DFT results

According to vdW-DF-cx, AuGa₃ (No. 223) (at p = 10 GPa) has a volume per atom of 16.4 A^3/atom.
At the PET-OMat-S (machine-learned potential) level, Sr2TiRuO6 (P4/mmm) (-1.2% biaxial strain in the (100) plane) shows an E_strain of 3.672 meV per atom and an average of the two in-plane principal stresses (tension taken as positive) of -4.031 GPa.
At the DFT (PBE) level, Be₂GaN₂Cl (No. 187) (remark: doubtful) shows a hole effective mass mh* harmonically averaged over directions of 0.774 m₀.
When LaLuO3 (Pnma) is measured, the optical gap is 5.6 eV (at an unstated temperature, on a single crystal). At the r2SCAN+rVV10 level, LaLuO3 (C2/m) (+2% uniaxial strain along [100]) shows a theoretical energy band gap of 4.18 eV.
According to DFT (PBE), MnP-type NiGe ((001) in-plane biaxial strain of +2%, no out-of-plane cell relaxation) has an average nearest-neighbor distance ⟨dNN⟩ of 2.378 angstrom, a shortest bond length from Ni to its first coordination sphere of 2.378 angstrom and a distance from Ni to its farthest first-shell neighbor of 2.856 angstrom.
At the r2SCAN+D3(BJ) level, ThPt2Ge2 (P4/nmm) (+2% biaxial strain in the (001) plane) shows a density of states within about 0.2 eV of the Fermi energy of 0.370 states/eV per atom and an average of the two in-plane principal stresses (tension taken as positive) of 3.334 GPa.
According to EAM (force field), CoPtCuNi (No. 99) has a volume per atom of 12.0 A^3/atom.
According to MACE-MPA-0+D3(BJ) (machine-learned potential), B₆N₅P (No. 187) (at p = 8 GPa) has a volume per atom of 8.9 A^3/atom.
When unstrained ZrOS (P213) is measured, the volume is 15.40 Å³/atom (diffraction). According to DFT (PBEsol), tetragonal ZrOS (No. 129) (ε_[110] = +2%, uniaxial) has a volume per atom of 13.6 A^3/atom.
At the SevenNet-l3i5 (machine-learned potential) level, Ba2SnZrO6 (P4/mmm) (remark: without LO-TO splitting) shows a highest optical phonon frequency at Γ of 725 1/cm.
According to PBEsol0, YSc2N3 (P-3m1) (+1% uniaxial strain along [0001]) has a theoretical minimum direct band gap of 2.441 eV.
According to PET-OMAD-S (machine-learned potential), Ti3AlC2 (P63/mmc) (-1% biaxial strain in the (0001) plane) has an E_strain of 2.871 meV per atom and an average of the two in-plane principal stresses (tension taken as positive) of -3.753 GPa.
At the DFT (PBE) level, HfZr₃O₈ (No. 71) (remark: doubtful) shows a conduction-band effective mass of 0.85 m₀.
According to DFT (PBE), La₄Si₃O₁₂ (No. 148) (remark: doubtful: the result may have an error that comes from the set-up or the analysis) has a conduction-band effective mass of 0.66 m₀.
At the rVV10 level, GePb₂C₂ (No. 160) shows a theoretical energy band gap of 0.00 eV.
According to optB88-vdW, Y₃Sc₄N₇ (No. 160) (remark: doubtful: it includes the strain energy of another functional's geometry) has a formation energy of -2.12 eV atom⁻¹.
According to HSE06 hybrid DFT, GaB₃SbAs₃ (No. 46) (remark: doubtful: it includes the strain energy of another functional's geometry) has a relative energy vs. R3m ordering of 9.293 meV per atom.
As measured, unstrained BiSCl (Pnma) has a volume of 25.79 Å³/atom (diffraction). At the DFT-LDA level, demicheleite-(Cl) (BiSCl) (No. 62) (under biaxial strain of +3% in the (001) plane) shows a volume per atom of 24.1 A^3/atom.
At the r2SCAN+rVV10 level, InGa₃N₃As (No. 156) shows a density of states within about 0.2 eV of the Fermi energy of 0.071 states/eV per atom.
According to vdW-DF-cx, PdAs2 (I4/mmm) has a theoretical energy band gap of 0.00 eV.
At the DFT (PBEsol) level, HfTa₃Si₂Ge₂ (No. 6) shows a volume per atom of 16.3 A^3/atom.
According to rev-vdW-DF2, Ge₂ScGaTe₅ (No. 156) has a density of states within about 0.2 eV of the Fermi energy of 0.412 states/eV per atom.
At the PET-MAD-S 1.6+D3(BJ) (machine-learned potential) level, LiHgP (No. 216) (under biaxial strain of +1% in the (111) plane) shows an E_strain of 1.473 meV per atom and an average of the two in-plane principal stresses (tension taken as positive) of 1.246 GPa.
Measurements on In0.5Ga0.5N (alloy, wurtzite, P63mc) find a band gap of 1.75 eV (film, 295 K, optical absorption). According to HSE06@PBE, InGaN₂ (No. 156) (ε_[0001] = -1%, uniaxial) has a theoretical energy band gap of 1.34 eV.
At the DFT (PBEsol) level, Li4Cl3Br (C2/m) (+1.5% biaxial strain in the (001) plane) shows an E_strain of 1.415 meV per atom and an average of the two in-plane principal stresses (tension taken as positive) of 0.948 GPa.
At the PET-OMAD-S (machine-learned potential) level, Cu3Au-type Au₃Li shows a K0 of 120 GPa.
At the DFT (PBEsol) level, ScGaN₂ (No. 156) ((112̄0) in-plane biaxial strain of +4.5%, no out-of-plane cell relaxation) shows an E_strain of 51.08 meV per atom and an average of the two in-plane principal stresses (tension taken as positive) of 13.26 GPa.
At the HSE06+D3(BJ)-ATM level, LuTaO₄ (No. 115) shows a theoretical energy band gap of 3.87 eV.
At the DFT (PBE) level, a free-standing 2D crystal of MoReSe₄ (uniaxial strain εxx = +0.75%, x ∥ shortest lattice vector) shows an in-plane transverse strain of -0.142 %.
At the PBE+D3(BJ) level, hexagonal H₂CdO₂ (ε_[0001] = -0.5%, uniaxial) shows a static εr of 8.0.
According to optB88-vdW, BaSrZr₂O₆ (No. 123) (at p = 4.5 GPa) has a conduction-band effective mass of 0.50 m₀.
According to MACE-MPA-0 (machine-learned potential), Ba₃ZrNb₂O₉ (No. 123) has a formation energy of -3.06 eV atom⁻¹.